First-principles data

CrPd3 [I4/mmm], -0.8% biaxial strain in the (001) plane
functional: SevenNet-l3i5 (machine-learned potential)
cell volume per atom: 14.9 A^3/atom

SnPbGe2 [Cc]
functional: GGA-PBEsol
cell volume per atom: 29.8 A^3/atom

ferberite (FeWO4) [P2/c], +2.25% biaxial strain in the (001) plane
functional: MACE-MPA-0 (machine-learned potential)
cell volume per atom: 12.4 A^3/atom
measured: unstrained FeWO4 (P2/c): volume = 11.66 Å³/atom (diffraction)

Pd6Pt [C2/m]
functional: r²SCAN
cell volume per atom: 15.0 A^3/atom

Co8BC3 [C2/m], spin polarization neglected
functional: GGA-PBEsol
cell volume per atom: 8.9 A^3/atom

Mg3InN3 [P6_3/mmc]
functional: OFR2
cell volume per atom: 14.4 A^3/atom

Ag3Ni2F7 [I4/mmm], at 16 gigapascals
functional: r²SCAN
cell volume per atom: 11.4 A^3/atom

FeV2S6 [C2/m], +2% [010] uniaxial strain
functional: r2SCAN+D3(BJ)
cell volume per atom: 17.0 A^3/atom